{"formula": "wurtzite-derived Mg2SbN3", "sg": "Cmc21", "xc": "SevenNet-0 (machine-learned potential)", "cell volume per atom [Å^3/atom]": 14}
{"formula": "TiSn4Se10", "sg": "P-3m1", "case": "neutral Sn vacancy (site 1 of 2), cell size N_atoms = 45", "xc": "r2SCAN+D3(BJ)", "remark": "doubtful: the cell's symmetry or starting geometry may have kept it from a lower structure", "average outward displacement of the defect's nearest neighbors [Å]": -0.045, "maximum displacement of a host atom from its unrelaxed position [Å]": 0.862}
{"formula": "ScZrN", "sg": "P3m1", "xc": "rVV10", "DOS within ~0.4 eV of EF [states/eV per atom]": 0.785}
{"formula": "Cu5Al4(1 1 0) surface", "sg": "I4/mmm", "case": "film thickness 16.7 Å", "xc": "r2SCAN+rVV10", "work function φ [eV]": 4.5}
{"formula": "Hf2C(10-11) surface", "sg": "R-3m", "case": "film thickness 11.1 Å", "xc": "LDA", "DOS within ~0.2 eV of EF [states/eV per atom]": 0.637}
{"formula": "MnFe4Co", "sg": "P3m1", "xc": "r²SCAN", "remark": "without LO-TO splitting", "highest optical phonon frequency at Γ [cm-1]": 326}
{"formula": "In2PAs", "sg": "Pca21", "xc": "HISS", "computed band gap [eV]": 0.2}
{"formula": "Zr2PdAu3", "sg": "P4mm", "case": "neutral B in an interstitial position, 24-atom cell, μi = μi(pure element)", "xc": "WC", "remark": "doubtful: it includes the strain energy of another functional's geometry", "formation enthalpy [eV]": 0.4}
{"formula": "scheelite-type ScVO4", "sg": "I41/a", "xc": "PBEsol+U", "computed widest gap in the density of states around EF [eV]": 2.851, "computed highest occupied to lowest unoccupied eigenvalue gap [eV]": 2.851, "experiment": "ScVO4 (I41/amd): optical gap 3.49 eV (77 K, lowest band of the luminescence excitation spectrum)"}
{"formula": "BaCu2O2", "sg": "I41/amd", "case": "substitutional Cd impurity at the Cu site, 1 of 12 replaced", "xc": "optB86b-vdW", "total spin magnetic moment of the cell [μB]": 0.904, "maximum local spin moment [μB]": 0.137}
{"formula": "TaWN2", "sg": "Pc", "xc": "optB88-vdW", "remark": "doubtful: it includes the strain energy of another functional's geometry", "energy relative to the composition-weighted average of WN and TaN in their I41md forms [meV/atom]": -4.026}
{"formula": "Fe2Nb2O7(0 1 0) surface", "sg": "C2/m", "case": "film thickness 8.1 Å", "xc": "GGA-PBEsol", "valence band maximum below the vacuum level [eV]": 5.2}
{"formula": "YAuSi", "sg": "P-62m", "xc": "r2SCAN+rVV10+SOC", "DOS within ~0.2 eV of EF [states/eV per atom]": 0.163}
{"formula": "YbCo2", "sg": "Fd-3m", "case": "Mn substituting for Co, 1 in 16", "xc": "GGA-PBEsol", "cell length a [Å]": 7.022, "average nearest-neighbor distance at the 6-coordinate dopant site [Å]": 2.498, "volumetric strain based on volume per atom [%]": 0.734}
{"formula": "Ta5Nb4Pd(1 1 0) surface", "sg": "P4/mmm", "case": "film thickness 9.3 Å", "xc": "optPBE-vdW", "DOS within ~0.2 eV of EF [states/eV per atom]": 1.108}
{"formula": "BaGa2Al4", "case": "(110) slab, around 9 Å in thickness, indices relative to the ordered structure's axes", "xc": "GGA-PBEsol", "work function φ [eV]": 4.0}